Computed values

## CuCo₄ in Immm
DFT (PBE) results
remark: doubtful: it includes the strain energy of another functional's geometry
formation enthalpy: 0.14 eV per atom

## Si₂CGe in Pmn2₁
MACE-MPA-0 (machine-learned potential) results
formation enthalpy: 0.21 eV per atom

## NiPt3GeSi3 in Pm
optB88-vdW results
remark: doubtful: it includes the strain energy of another functional's geometry
formation enthalpy: -0.50 eV per atom

## InGaP2 in P3m1
DFT (PBEsol) results
formation enthalpy: -0.27 eV per atom

## ordered Mg₀.₂₅Hg₀.₇₅S in P3m1
DFT (PBEsol) results
formation enthalpy: -0.50 eV per atom

## Ta2NbGe6 in C222
SCAN results
remark: doubtful: it includes the strain energy of another functional's geometry
formation enthalpy: -0.30 eV per atom

## SnAu₄KGe in Ima2
PET-OMAD-S (machine-learned potential) results
formation enthalpy: -0.17 eV per atom

## Si₆GeC₅ in Cm
DFT (PBE) results
remark: doubtful: it includes the strain energy of another functional's geometry
formation enthalpy: 0.28 eV per atom

## Cs2AgInCl4F2 in I4/mmm
r2SCAN meta-GGA results
formation enthalpy: -1.97 eV per atom

## perovskite ZrBaS₃
PET-OMAD-S (machine-learned potential) results
formation enthalpy: -1.89 eV per atom

## Pb₂SnIn₃Na₂ in Pmmm
DFT (PBE) results
formation enthalpy: -0.10 eV per atom

## Ti2AgIn in P4mm
AM05 results
remark: doubtful: it includes the strain energy of another functional's geometry
formation enthalpy: -0.04 eV per atom

## Al₅GaAsP₅ in Pmm2
PET-OMat-S (machine-learned potential) results
formation enthalpy: -0.57 eV per atom

## Mg₃CaTe₈ in R3̄
SevenNet-0 (machine-learned potential) results
formation enthalpy: -0.68 eV per atom

## ordered PtS₀.₅Te₀.₅ in R3m
optB88-vdW results
remark: doubtful: it includes the strain energy of another functional's geometry
formation enthalpy: -0.24 eV per atom

## NiRuMo in C2/m
PET-OMat-S (machine-learned potential) results
formation enthalpy: 0.07 eV per atom

## Ga₂YN₃ in Cmc2₁
PET-OMat-S (machine-learned potential) results
formation enthalpy: -0.84 eV per atom

## TlSe in I4/mcm
PET-OMAD-S (machine-learned potential) results
formation enthalpy: -0.25 eV per atom
measured: formation enthalpy -61.1 kJ/mol (tetragonal, 298 K)

## Zn₂CaAsSb in P3m1
MACE-MPA-0 (machine-learned potential) results
formation enthalpy: -0.54 eV per atom

## AlGaIn₄P₆ in Pm
optB88-vdW results
remark: doubtful: it includes the strain energy of another functional's geometry
formation enthalpy: -0.32 eV per atom

## Al₄TaTi in Amm2
r2SCAN+SOC results
remark: doubtful: it includes the strain energy of another functional's geometry
formation enthalpy: -0.38 eV per atom

## ordered In₀.₈Al₀.₂P₀.₈Sb₀.₂ in I4̄
DFT (PBEsol) results
formation enthalpy: -0.23 eV per atom

## h-WO₃ in P6/mmm
DFT (PBE) results
remark: doubtful: it includes the strain energy of another functional's geometry
formation enthalpy: -2.13 eV per atom
measured: WO3 (P21/c): formation enthalpy -200 kcal/mol

## LaOF in F-43m
SevenNet-0+D3(BJ) (machine-learned potential) results
formation enthalpy: -3.88 eV per atom
measured: LaOF (R-3m): formation enthalpy -1211 kJ/mol (powder, 298 K, oxide melt drop solution calorimetry)